Compound	Space group	Functional	Remark	Maximum zone-center phonon frequency (no LO-TO splitting) [cm^-1]	lab value
monoclinic TlC2O2	C2/m	r²SCAN+rVV10	without LO-TO splitting	1793	-
cubic PbI2	Fm-3m	r²SCAN+rVV10	without LO-TO splitting	91	PbI2 (layered hexagonal, P-3m1): highest zone-centre phonon = 94.1 cm⁻¹ (film, 300 K, Raman)
CaAl2Si2-type BaCd2As2	-	r2SCAN	without LO-TO splitting	163	-
tetragonal Rb2TeI2Cl4	I4/m	r²SCAN+rVV10	without LO-TO splitting	263	-
monoclinic NaClO2	C2/c	r²SCAN+rVV10	without LO-TO splitting	840	-
monoclinic Ba(N3)2	P21/m	r2SCAN	without LO-TO splitting	2197	-
orthorhombic Ho2ZnTiO6	Pmc21	r2SCAN	without LO-TO splitting	763	-
monoclinic PbYBiSe4	P2/m	r²SCAN+rVV10	without LO-TO splitting	194	-
Ga2S3	Imm2	r2SCAN	without LO-TO splitting	406	Ga2S3 (Cc): highest zone-centre phonon = 411 cm⁻¹ (powder, infrared spectroscopy)
ilmenite LiNbO3	-	r2SCAN	without LO-TO splitting	789	highest zone-centre phonon = 738 cm⁻¹ (powder, Raman scattering)
rhombohedral InF3	R-3c	HSE06	without LO-TO splitting	618	-
tetragonal CsLaF4	P4/mmm	r2SCAN	without LO-TO splitting	370	-
orthorhombic Ba2CaF6	Immm	r2SCAN	without LO-TO splitting	335	-
trigonal ordered K0.5NaLi0.5SO4	P-3	r2SCAN	without LO-TO splitting	1214	-
orthorhombic TlC2N3	Imm2	r²SCAN+rVV10	without LO-TO splitting	2245	-
orthorhombic Pb2SeBr2	Pnma	r²SCAN+rVV10	without LO-TO splitting	162	-
rhombohedral CaZr(BO3)2	R-3	r²SCAN+rVV10	without LO-TO splitting	1242	-
wurtzite AgI	-	r2SCAN	without LO-TO splitting	116	AgI (P63mc): highest zone-centre phonon = 112 cm⁻¹ (nanostructure, Raman scattering)
NaSr3TaO6	R-3c	r2SCAN	without LO-TO splitting	724	-
orthorhombic Pr4O4Se3	Amm2	r2SCAN	without LO-TO splitting	498	-
tetragonal LiBe2GaS4	I-42m	r2SCAN	without LO-TO splitting	564	-
cubic KVBr6	Pa-3	r²SCAN+rVV10	without LO-TO splitting	279	-
P2S3	C2	r²SCAN+D4	without LO-TO splitting	509	-
monoclinic ZrF4	C2/c	r2SCAN	without LO-TO splitting	663	-
rhombohedral HgUO4	R-3m	r²SCAN+rVV10	without LO-TO splitting	618	-
tetragonal CaPbCl4	P4/mmm	r²SCAN+rVV10	without LO-TO splitting	226	-
rhombohedral Pb2CdTeO6	R-3	r2SCAN	without LO-TO splitting	701	-
SbI3	C2/m	r²SCAN+rVV10	without LO-TO splitting	188	SbI3 (R-3): highest zone-centre phonon = 177 cm⁻¹ (powder, Au mode, dispersed in Nujol, infrared absorption)
SrCaIBr3	P21/c	r²SCAN+rVV10	without LO-TO splitting	199	-
tetragonal Sm2Zr3F16	P422	r2SCAN	without LO-TO splitting	617	-
trigonal ThTi2O6	P-31m	HSE06	without LO-TO splitting	741	ThTi2O6 (brannerite (monoclinic), C2/m): highest zone-centre phonon = 765 cm⁻¹ (ceramic, Raman spectroscopy)
rhombohedral LiBeF3	R-3	r²SCAN+rVV10	without LO-TO splitting	950	-